{"formula": "Pt3ZnO6", "sg": "Cmmm", "case": "+0.5% uniaxial strain along [100]", "xc": "HSE06@PBE", "theoretical lowest direct bandgap [eV]": 1.352}
{"formula": "TiHf2TaO8", "sg": "Pmmm", "xc": "PET-OMat-S (machine-learned potential)", "V/N [Å³ per atom]": 12}
{"formula": "InB5N4P2", "sg": "P3m1", "xc": "PBE+D3(BJ)", "V/N [Å³ per atom]": 11}
{"formula": "L12 PtNi3", "case": "at the lattice parameters of PtCu3", "xc": "PBE", "magnetization M [μB/atom]": 0.6, "experiment": "unstrained PtNi3 (Cu3Au type (L1_2), ordered, Pm-3m): saturation moment per atom = 0.38 μB (annealed, ordered; extrapolated to 0 K)"}
{"formula": "CuAu-ordered InGaSb2", "xc": "PBE", "remark": "doubtful: the k-mesh, or the interpolation on it, may be too coarse", "shear modulus (VRH average) [GPa]": 19.73, "Hill Young's modulus EH [GPa]": 50.86, "Poisson's ratio (Hill)": 0.289, "theoretical Vickers hardness (Hv, empirical model) [GPa]": 2.979, "isotropic aggregate VP [km s⁻¹]": 3.526, "polycrystalline shear wave velocity [km s⁻¹]": 1.920}
{"formula": "Pb2TiMnO6", "sg": "P4/mmm", "xc": "PET-OMat-S (machine-learned potential)", "remark": "without LO-TO splitting", "highest-frequency Γ mode without LO–TO splitting [cm⁻¹]": 623}
{"formula": "MgCd5Se6", "sg": "P3m1", "xc": "PBEsol", "unit-cell edge length a [angstrom]": 4.295, "lattice parameter c [angstrom]": 20.96, "ρ_calc [g cm⁻³]": 5.257, "average nearest-neighbour interatomic distance [angstrom]": 2.620}
{"formula": "Mg", "sg": "C2/m", "xc": "EAM (force field)", "V/N [Å³ per atom]": 23, "experiment": "Mg (P63/mmc): volume = 23.79 Å³/atom (diffraction)"}
{"formula": "InAlNSb", "sg": "R3m", "xc": "PET-OMat-S (machine-learned potential)", "bulk elastic modulus [GPa]": 62}
{"formula": "RbCdCoF6", "sg": "Imma", "xc": "PBE+U", "V/N [Å³ per atom]": 16}
{"formula": "wurtzite InN", "sg": "P6_3mc", "case": "uniaxial strain ∥ [0001]: -1.5%", "xc": "PBEsol", "theoretical band gap [eV]": 0.0, "experiment": "unstrained InN (wurtzite, P63mc): band gap = 0.7 eV (298 K, approximate)"}
{"formula": "GeSb2S4", "case": "sheet, -1.2% uniaxial strain in its plane, at right angles to a shortest lattice vector", "xc": "LDA", "remark": "doubtful", "ionization energy [eV]": 5.3}